| Formula | Symmetry | System | experiment | Functional | Remark | Result |
|---|---|---|---|---|---|---|
| Sn4LiNiLa2 | Amm2 | fixed La2NiLiGe4 cell | - | PBEsol+DMFT | - | highest long-lived on-site d-electron moment in the paramagnetic (PM) phase 0.028 μB; maximum instantaneous local moment of a d shell 0.907 μB; effective mass enhancement 1.047 |
| Mo2SSe2Te | P3m1 | (0001) in-plane biaxial strain of +3% | - | r2SCAN+rVV10 | - | E(ε) − E(0) 23.57 meV per atom; half-trace of the in-plane stress tensor (compression negative) 5.876 GPa |
| MoHf2SiC4 | P3m1 | - | - | r2SCAN | - | mean atomic volume 14 Å^3/atom |
| dimolybdenum phosphide | I4/mcm | - | - | SG4 | without LO-TO splitting | highest Γ-point phonon frequency 405 1/cm |
| Hg2SiTe4 | I-42m | - | - | vdW-DF2 | doubtful | hole effective mass (harmonic mean over directions) 0.399 m0 |
| Ni3PtFe3Mn | Cm | strained +3.6% in shear between [010] and [001] | - | PBEsol | not the ground state | magnetization M 1.5 μ_B/atom |
| Pb3CdTe4 | R-3m | - | - | PBEsol | - | formation energy -0.3 eV atom⁻¹ |
| manganese ditelluride | Fd-3m | - | - | SCAN+rVV10 | - | magnetization M 1.0 μ_B/atom |
| C10H14O4Pt | P-1 | at a pressure of 1.5 GPa | C10H14O4Pt (P-1) at ambient pressure: volume = 9.54 Å³/atom (200 K, diffraction) | HSE06+D3 | - | mean atomic volume 9 Å^3/atom |
| C6H3F3 | C2/c | - | - | HSE06+D3 | doubtful | hole effective mass (harmonic mean over directions) 5.047 m0 |
| Pb4CdTe2Se3 | Cm | - | - | WC | doubtful: it includes the strain energy of another functional's geometry | formation energy -0.5 eV atom⁻¹ |
| Cd6S3Se2Te | R3m | - | - | MACE-MPA-0 (machine-learned potential) | - | min. optical phonon freq. at Γ (imag. as negative) 20.63 1/cm |
| Pd3CoTi8 | P4/mmm | - | - | r2SCAN | - | magnetization M 0.1 μ_B/atom |
| Co2ZrSi2 | I4/mmm | -1% uniaxial strain along [100] | - | TPSS | - | near-Fermi-level density of states (DOS, window half-width ≈ 0.2 eV) 0.480 states/eV per atom |
| Co3Cr5 | Cmmm | - | - | rVV10 | doubtful | theoretical energy band gap 0.0 eV |
| AuTi4AsO2 | P-6m2 | - | - | TASK | - | near-Fermi-level density of states (DOS, window half-width ≈ 0.2 eV) 0.428 states/eV per atom |
| FeGaI6 | Cm | at 1 GPa | - | r2SCAN+D3(BJ) | - | magnetization M 0.6 μ_B/atom |
| In2V3TiB2 | P3m1 | - | - | HSE06 | - | mean atomic volume 14 Å^3/atom |
| Mg4BeSe5 | I-4 | - | - | PBEsol+D3(BJ) | - | formation energy -1.1 eV atom⁻¹ |
| Y2CsH7 | Cmmm | - | - | AK13 | - | conduction-band effective mass 1.17 m0 |
| Ti3YN4 | P6_3/mmc | - | - | r2SCAN | - | C33 497.0 GPa; C44 179.8 GPa; VRH Poisson's ratio 0.222; polycrystalline longitudinal sound velocity 9.230 km s⁻¹; polycrystalline transverse sound velocity 5.519 km s⁻¹; θD^el 830.1 K |
| B2 RuTi | Pm-3m | - | - | SCAN+rVV10 | - | reflectance (589 nm) 59.05 %; n at 589 nm 5.866; k at 589 nm 3.187; n at 193 nm 0.890; k at 193 nm 2.932 |
| Ga2InTe4 | Pm | - | - | r2SCAN+D3(BJ) | - | mean atomic volume 30 Å^3/atom |
| In2Ti2O7 | C2/m | +1% biaxial strain in the (001) plane | - | HLE17 | - | theoretical energy band gap 3.4 eV |